First-principles data

DFT-PBEsol gives C15 ZrFe2 [Fd-3m, No. 227] a density of states within about 0.2 eV of the Fermi energy of 0.854 states/eV per atom, a spin polarisation near the Fermi level of -14.40 % and a highest spin moment of any atom of 1.739 μB. When ZrFe2 (Fd-3m) is measured, the ordered moment is 1.56 μB (MgCu2 type, for Fe).

RPBE+SOC predicts that a 2D form of SnTiSe4 (constrained to the SnGeSe4 lattice) has a theoretical bandgap of 0.00 eV.

PET-MAD-S 1.6 (machine-learned potential) predicts that GaAl2As3 [Imm2, No. 44] (remark: without LO-TO splitting) has an ω_max(Γ) of 356 cm^-1.

LAK gives tetragonal molybdenum dioxide an atomic volume of 11.8 Å^3/atom. As measured, it has a volume of 11.02 Å³/atom (diffraction).

r²SCAN+rVV10 gives WTiS3Te [P3m1, No. 156] (remark: doubtful) a spin polarisation near the Fermi level of 60.18 %.

DFT-r2SCAN predicts that Ru2Si [Pnma, No. 62] (constrained to the Ni2Si lattice) has a density of states within about 0.4 eV of the Fermi energy of 0.549 states/eV per atom.

rev-vdW-DF2 predicts that Ge2As2Te5 [P-3m1, No. 164] (at a pressure of 1.5 GPa) has an atomic volume of 26.8 Å^3/atom.

PBE+U predicts that SrCo2B2O6 [I-42m] has an a-axis length of 9.149 Å and a cell length c of 6.909 Å.